Calculated properties

Sr2SiS4 (space group P21/m, No. 11) by DFT-HSE06 => calculated largest spacing between adjacent energy levels near the Fermi level 3.952 eV, calculated occupied-unoccupied gap 3.952 eV; vs measured: band gap = 4.35 eV (monoclinic P21/m, powder, diffuse reflectance)
Ca6Si2O (space group P21/c, No. 14), calcium-site hafnium (site 1 of 3), 1 in 24 by LC-ωPBE (remark: doubtful) => calculated largest spacing between adjacent energy levels near the Fermi level 4.264 eV, calculated occupied-unoccupied gap 4.264 eV
Cd4Hg2Se5Te (space group P3m1), Ga substituting for Cd (site 4 of 4), 1 in 16 by DFT-HSE06 => calculated largest spacing between adjacent energy levels near the Fermi level 0.262 eV, calculated occupied-unoccupied gap 0.000 eV
potassium plumbate (space group Cmc21, No. 36), oxygen-site phosphorus (next to 2 Pb), 1 in 18 by r2SCAN+rVV10 => calculated largest spacing between adjacent energy levels near the Fermi level 0.768 eV, calculated occupied-unoccupied gap 0.768 eV